Calculated properties

[GGA-PBE] ordered In0.5Al0.5Sb (space group Cm, monoclinic): N(E) within ~0.2 eV of E_F = 0.439 states/eV per atom
[r²SCAN] TlGaSSe, sheet (remark: doubtful): electron affinity (EA) = 4.19 eV
[GGA-PBEsol] ordered Mg0.75Zn0.25Te (space group Cmmm, orthorhombic), +3% uniaxial strain along [001], other dimensions held (remark: doubtful: the gap is so narrow that the bands may be inverted): hole conductivity effective mass (directional harmonic mean) = 0.427 m_0
[r²SCAN] Rb2KInF6 (space group Fm-3m), +3.6% biaxial strain in the (001) plane: electron band mass = 0.56 m_0
[PET-MAD-S 1.6 (machine-learned potential)] Hf3Si3N8 (space group Pm, monoclinic) (remark: without LO-TO splitting): highest Γ-point phonon frequency = 1022 1/cm
[HSE06@PBE] cubic KZnF3: computed E_g^dir = 7.830 eV
[GGA-PBE] Ga2NP (space group R3m, rhombohedral): N(E) within ~0.2 eV of E_F = 0.071 states/eV per atom
[MACE-MPA-0 (machine-learned potential)] nitratine (NaNO3): cell volume per atom = 13.3 Å³ per atom; vs expt.: volume 12.48 Å³/atom (293 K, diffraction)
[GGA-PBEsol] OsTcO6 (space group P4/mmm, tetragonal): cell volume per atom = 13.0 Å³ per atom
[r²SCAN] LuScTi2O7 (space group C2/m): energy difference ΔE with respect to the C2 ordered configuration = -2.339 meV per atom
[GGA-PBEsol] ordered Mg0.2Cd0.8O (space group P6_3mc, hexagonal), +2.4% shear strain between [11-20] and [0001]: total energy per atom referenced to zero strain = 0.490 meV per atom, shear stress = 0.425 GPa
[r2SCAN+rVV10] ordered In0.75Ga0.25Se0.5S0.5 (space group P3m1, trigonal), -2% biaxial strain in the (0001) plane: cell volume per atom = 26.0 Å³ per atom
[AM05] ordered AlP0.5As0.5 (space group Cm, monoclinic): hole conductivity effective mass (directional harmonic mean) = 0.283 m_0
[GGA-PBE] Ta2NbPO10 (space group Pm): ⟨d⟩ from the P site to its 5 NNs = 1.738 angstrom
[rev-vdW-DF2] As4S4TeSe (space group Imm2), -3% uniaxial strain along [100]: cell volume per atom = 26.2 Å³ per atom
[rev-vdW-DF2] HfSSe (space group P3m1, trigonal), -3% biaxial strain in the (0001) plane: total energy per atom referenced to zero strain = 21.63 meV per atom, mean in-plane stress σ_∥ (positive = tensile) = -5.160 GPa
[GGA-PBEsol] layered LiNbO2, -3.6% uniaxial strain along [0001]: electron band mass = 1.46 m_0
[MACE-MPA-0 (machine-learned potential)] K2PbSnIBr5 (space group Pmmm, orthorhombic): lowest zone-center optical phonon frequency (negative if imaginary) = -60.89 1/cm
[r²SCAN] WNi (space group P4/mmm), -2.4% biaxial strain in the (001) plane: computed band-gap energy = 0.00 eV
[PET-OMAD-S (machine-learned potential)] epsilon-TiH2 (space group I4/mmm): cell volume per atom = 7.0 Å³ per atom; vs expt.: volume 7.25 Å³/atom (diffraction)
[GGA-PBE] W2Mo3N5 (space group P-6m2), +2.4% uniaxial strain along [0001], other dimensions held: σ_uniaxial (tensile > 0) = 15.40 GPa
[GGA-PBE] rock-salt NbC: incompressibility = 301 GPa; vs expt.: bulk modulus 300 GPa (room-temperature experiment of Brown et al. 1966)
[LAK] S (space group Pm-3m, cubic), at 4.5 GPa (remark: doubtful: it includes the strain energy of another functional's geometry): enthalpy difference with respect to the P3221 structure = 640.8 meV per atom
[PBEsol+D3(BJ)] InAlPAs (space group R3m), +2% biaxial strain in the (0001) plane: total energy per atom referenced to zero strain = 8.331 meV per atom, mean in-plane stress σ_∥ (positive = tensile) = 2.811 GPa
[GW (G₀W₀@LDA)] CaF2 (space group Fm-3m), -1% biaxial strain in the (001) plane: computed E_g^dir = 11.38 eV; vs expt.: unstrained CaF2 (fluorite, Fm-3m): smallest direct gap 11.7 eV (single crystal, Γ15-Γ1 interband transition, above exciton peak, reflection spectra)
[GGA-PBE] ZrTiO4 (space group I-4m2), +3% uniaxial strain along [001], other dimensions held: nearest-neighbor distance averaged over all atoms = 2.018 angstrom, distance from titanium to the closest atom in its first coordination shell = 2.005 angstrom, longest Ti–neighbour distance in the first coordination sphere = 2.019 angstrom
[GFN1-xTB (tight binding)] ordered Sn0.2Si0.8C (space group R3m, rhombohedral): electron band mass = 0.62 m_0
[PW91] InNiO3 (space group P63/mmc): cell volume per atom = 11.5 Å³ per atom
[GGA-PBEsol] AgAlGe2O6 (space group R-3, rhombohedral): electron band mass = 0.36 m_0
[r2SCAN+SOC] MgSiS3, sheet: computed band-gap energy = 0.00 eV
[GGA-PBE] Ru2P (space group Pnma, orthorhombic), -0.5% biaxial strain in the (001) plane: N(E) within ~0.4 eV of E_F = 0.880 states/eV per atom
[PBE+U] Zn4V2O9 (space group P-3c1, trigonal): cell volume per atom = 10.6 Å³ per atom; vs expt.: Zn4V2O9 (P21): volume 12.17 Å³/atom (diffraction)